Computed values

compound & symmetry & system & experiment & theory & remark & calculated band gap [eV] \\
\hline
Ag$_2$SbInTe$_4$ & No. 5 & - & - & r2SCAN0 & - & 1.64 \\
intermetallic Ti$_3$AuIn$_2$ & No. 123 & biaxial ε$_∥$ = +1.5%, (001) plane & - & optB88-vdW & - & 0.00 \\
tantalum oxide (Ta$_2$O$_5$) & No. 55 & +1% [100] uniaxial strain & unstrained Ta2O5 (phase not stated): band gap = 4.0 eV (approximate) & DFT-PBEsol & - & 2.93 \\
Cu$_4$Cd$_2$SnSiS$_2$Se$_6$ & No. 8 & uniaxial [001] strain of +3%, laterally clamped & - & hybrid DFT (HSE06) & - & 1.12 \\
ordered Mg$_{0.25}$Hg$_{0.75}$Se & No. 42 & - & - & ωB97X & - & 4.80 \\
C$_8$H$_7$NO$_2$ & No. 4 & at a pressure of 1 GPa & - & CAM-B3LYP & - & 6.37 \\
intermetallic Mg$_3$CdHf$_4$Co$_6$ & No. 6 & - & - & DFT (LDA) & - & 0.00 \\
Sr$_4$PbSeI$_2$ & No. 10 & constrained to the Ba$_4$PbSeI$_2$ lattice & - & rSCAN & - & 0.15 \\
LaY$_2$O$_4$I & No. 123 & constrained to the LaBi$_2$O$_4$I lattice & - & DFT-PBEsol & - & 2.12 \\
SrB$_2$PtO$_6$ & No. 148 & biaxial ε$_∥$ = -2.4%, (0001) plane & - & hybrid DFT (HSE06) & - & 4.23 \\
LiAgAl2Sn2Se8 & Imm2 & +1.5% uniaxial strain along [001] & - & HSE12s & - & 0.84 \\
Al2Ge3 & Fmmm & - & - & hybrid DFT (HSE06) & - & 0.00 \\
zirconium platinum selenide (ZrPt$_2$Se$_6$) & No. 162 & - & - & SCAN & - & 0.96 \\
C4H4TlI3N2 & P-1 & +0.75% uniaxial strain along [010] & - & GW (G0W0 from r2SCAN) & - & 3.97 \\
ZrVS$_3$Se & No. 6 & +1.5% [010] uniaxial strain & - & PBEsol+DMFT & - & 0.00 \\
ordered AlP$_{0.2}$Sb$_{0.8}$ & No. 160 & - & - & HSE12 & - & 1.17 \\
intermetallic FePt$_2$Ni & No. 123 & biaxial ε$_∥$ = +1.5%, (001) plane & - & PBEsol+DMFT & - & 0.00 \\
intermetallic TaZn$_7$ & No. 225 & -1.5% [111] uniaxial strain & - & HSEsol & - & 0.00 \\
calcium tungsten oxide (Ca$_3$WO$_6$) & No. 225 & at a pressure of 3 GPa & Ca3WO6 (P21/c) at ambient pressure: band gap = 3.6 eV (powder, diffuse reflectance) & vdW-DF & - & 2.84 \\
Mg$_2$AsN$_3$ & No. 36 & - & - & DFT (r2SCAN) & - & 3.26 \\
C4H8N2OS & P21/c & at 4 GPa & - & rVV10 & doubtful: the cell isn't fully relaxed & 2.54 \\
CuAl$_2$PSe$_2$ & No. 119 & constrained to the CuAl$_2$PTe$_2$ lattice & - & HSE12 & - & 2.02 \\
Cd$_2$Zn$_2$S$_3$Se & No. 156 & - & - & HSE03 & - & 2.14 \\
lanthanum ruthenium germanide (La$_3$Ru$_2$Ge$_3$) & No. 12 & - & - & hybrid DFT (HSE06) & - & 0.00 \\
S & No. 166 & - & S (Fddd): band gap = 2.5 eV & PBEsol+SOC & doubtful: the cells may be in different spin or electronic states, so their differences needn't come from the stated change & 0.00 \\
Bi$_2$Si$_2$O$_7$ & No. 12 & biaxial ε$_∥$ = -0.5%, (001) plane & - & hybrid DFT (HSE06) & - & 3.55 \\
intermetallic Rh$_6$AgAuZn$_4$ & No. 139 & - & - & hybrid DFT (HSE06) & - & 0.00 \\
tetragonal BaWO$_4$ & - & - & - & r2SCANh & - & 6.11 \\
Sr$_3$LaTa$_2$Fe$_2$O$_{12}$ & No. 1 & nonmagnetic calculation & - & hybrid DFT (HSE06) & - & 0.00 \\
lithium thallium gallium selenide (Li$_2$TlGaSe$_4$) & No. 5 & - & - & CAM-B3LYP & - & 4.76 \\
C$_6$H$_9$N$_5$Pd & No. 2 & - & - & DD-r2SCANH & - & 6.58 \\
intermetallic TiRh$_2$Al$_5$ & No. 8 & -0.8% [001] uniaxial strain & - & DFT (LDA) & - & 0.00 \\